Computed values

[optB88-vdW] AsAuS [#8]: energy of formation = 0.01 eV/atom
[r2SCAN] Pb₃S₄SeSn₂ [#160]: lowest optical phonon at the zone centre (negative if imaginary) = -51.17 cm⁻¹
[optB88-vdW] Hf₂IrMg [#225]: energy of formation = -0.30 eV/atom
[r2SCAN] Al₂B₃N₅ [#160], -0.75% (0001) biaxial strain: lattice constant a = 2.767 Å, lattice constant c = 34.28 Å, density = 3.429 g/cm³, mean distance to the nearest neighbour = 1.617 Å, shortest distance from B to its first shell of neighbours = 1.520 Å, longest distance from B to its first shell of neighbours = 1.685 Å
[PBEsol] CrNb₆ [#12]: density of states within about 0.2 eV of the Fermi level = 1.262 states/eV per atom
[r2SCAN] Ag₂KO₄V [#121]: lowest optical phonon at the zone centre (negative if imaginary) = 19.93 cm⁻¹
[PBEsol] K2SCl4IBr [I4]: mean electron mass = 0.47 m_e
[PET-MAD-S 1.6 (machine-learned potential)] C₄HfMo₂Nb [#65]: bulk modulus = 279 GPa
[LDA] CsF₄TlZn [#107]: energy of formation = -2.62 eV/atom
[PBEsol] PbPtS2Se2 [Imm2]: bulk modulus = 32 GPa
[DD-RSH-CAM] ZrGeO4 [I-4m2], on the lattice of ZrSnO4: calculated smallest direct gap = 5.273 eV
[LDA] AsFe₅Si [#123], biaxially strained by -3% in the (001) plane, cell otherwise fixed: net moment = 0.95 μB/atom
[vdW-DF3-opt2] Ga₅RuY [#123]: volume = 18.1 Å³/atom
[HSE06] D019 Fe3Sn [P63/mmc]: volume = 14.8 Å³/atom; vs measured: volume 13.98 Å³/atom (diffraction)
[r2SCAN] CuPt₄Ta₃ [#47]: volume = 15.6 Å³/atom
[PBE0] BeMnO₄Zn₂ [#121], cell parameters taken from MgBeZn₂O₄: calculated band gap = 2.93 eV
[optB88-vdW] K₂LiSb [#216]: lowest optical phonon at the zone centre (negative if imaginary) = 90.98 cm⁻¹
[RPA@PBEsol] FePt₂Zn [#123] (remark: doubtful: it includes the strain energy of another functional's geometry): energy of formation = -0.49 eV/atom
[HSE06] Ag₂Mg₂P₄Sr₃ [#164]: calculated smallest direct gap = 1.286 eV, shear modulus (Hill average) = 40.80 GPa, Young's modulus (Hill average) = 99.48 GPa, elastic constant C11 = 129.2 GPa, elastic constant C12 = 41.53 GPa, elastic constant C13 = 27.59 GPa
[PBEsol] rock-salt SrS [Fm-3m], +0.8% uniaxial strain along [111]: volume = 26.7 Å³/atom; vs measured: unstrained SrS (Fm-3m): volume 27.27 Å³/atom (diffraction)
[r2SCAN0] Ag2B2SeTe3 [C2], -1.5% biaxial strain in the (001) plane: calculated smallest direct gap = 2.490 eV
[sX-LDA] AlAuTa [#129]: calculated band gap = 0.00 eV
[TM] S₃Sb₂Sc₂Te₃ [#166]: density of states within about 0.2 eV of the Fermi level = 0.409 states/eV per atom
[r2SCAN+rVV10] AlIrMnPt [#216]: volume = 14.0 Å³/atom
[r2SCAN0] AsNa₂PS₄ [#1], +2% strain applied along the [001] axis: calculated band gap = 3.18 eV
[AM05] InAl2PAs2 [Immm]: density of states within about 0.2 eV of the Fermi level = 0.364 states/eV per atom
[HSE06] NaOSY [#166] (remark: without LO-TO splitting): top optical phonon = 541 cm-1
[sX-LDA] LiTe₂Y [#164]: calculated band gap = 1.30 eV
[DD-r2SCANH] KNaLi2Te2 [P4mm]: calculated smallest direct gap = 3.617 eV
[HSE06] O₂Si [#14], biaxially strained by -2.4% in the (001) plane, cell otherwise fixed: calculated smallest direct gap = 7.675 eV; vs measured: unstrained O2Si (P42/mnm): optical gap 8.75 eV (single crystal, 290 K, optical absorption threshold)
[DD-RSH-CAM] F₃P [#40], pressurized to 1 GPa: calculated band gap = 10.73 eV
[optB88-vdW] Br₂ClLu [#1] (remark: doubtful): mean electron mass = 1.64 m_e